LiBaNbO$_{4}$ (P4/nmm, tetragonal) by DFT-r2SCAN => volume 13.4 Å³ per atom
CsNa$_{2}$Pb$_{2}$Cl$_{7}$ (P4/mmm, tetragonal) by DFT-r2SCAN => volume 30.8 Å³ per atom
Rb2FeBr5 (I4mm) by r2SCAN+rVV10 => volume 34.8 Å³ per atom
KNbWO$_{6}$ (Ima2, orthorhombic) by r2SCAN+rVV10 => volume 15.6 Å³ per atom
cubic pyrochlore Ca$_{2}$Os$_{2}$O$_{7}$ by DFT-HSE06 => volume 12.2 Å³ per atom; vs lab value: Ca2Os2O7 (Imma): volume = 12.22 Å³/atom (diffraction)
CuNiCr4S8 (F-43m) by DFT-r2SCAN => volume 16.9 Å³ per atom
RuTeSe (Pmn21) by r2SCAN+rVV10 => volume 20.6 Å³ per atom
CuFe(CO$_{3}$)$_{2}$ (P$\bar{1}$, triclinic) by r2SCANh => volume 9.5 Å³ per atom
Sc$_{3}$FeC$_{4}$ (Immm, orthorhombic) by DFT-r2SCAN => volume 11.2 Å³ per atom; vs lab value: volume = 11.16 Å³/atom (293 K, diffraction)
LiMgPd$_{2}$ (Fm$\bar{3}$m, cubic) by DFT-PBE => volume 14.9 Å³ per atom
LaCu$_{3}$Ru$_{4}$O$_{12}$ (Im$\bar{3}$, cubic) by DFT-r2SCAN => volume 10.4 Å³ per atom
SrWMoO$_{7}$ (Aem2, orthorhombic) by DFT-r2SCAN => volume 17.4 Å³ per atom
α-PdCl2 (Pnnm) by DFT-r2SCAN => volume 24.5 Å³ per atom; vs lab value: volume = 23.33 Å³/atom (diffraction)
Fe$_{3}$Cr$_{3}$O$_{8}$ (Pmma, orthorhombic) by r2SCAN+U => volume 10.7 Å³ per atom
Mn$_{2}$FeSbO$_{6}$ (R3, rhombohedral) by DFT-PBE => volume 11.4 Å³ per atom
MnBO$_{3}$ (R$\bar{3}$, rhombohedral) by DFT-r2SCAN => volume 9.0 Å³ per atom
tungsten tetrachloride (P2$_{1}$/c, monoclinic) by r2SCAN+U+rVV10 => volume 23.8 Å³ per atom
La$_{2}$AuI$_{2}$ (R$\bar{3}$m, rhombohedral) by r2SCAN+rVV10 => volume 36.6 Å³ per atom
Ce$_{3}$Cu$_{3}$Sb$_{4}$ (I$\bar{4}$3d, cubic) by r2SCAN+rVV10 => volume 23.2 Å³ per atom
Lu$_{2}$Ru$_{3}$Zn (P6$_{3}$/mmc, hexagonal), nonmagnetic calculation by DFT-r2SCAN => volume 17.0 Å³ per atom
Lu$_{2}$ScTe$_{3}$ (R$\bar{3}$, rhombohedral) by DFT-r2SCAN => volume 27.1 Å³ per atom
lithium gallium telluride (Pna2$_{1}$, orthorhombic) by r2SCAN+rVV10 => volume 29.6 Å³ per atom
AgTiF$_{6}$ (P$\bar{1}$, triclinic) by DFT-PBE => volume 15.9 Å³ per atom; vs lab value: volume = 14.10 Å³/atom (diffraction)
Sc$_{2}$Ni$_{2}$Be$_{15}$ (R$\bar{3}$m, rhombohedral) by DFT-r2SCAN => volume 9.7 Å³ per atom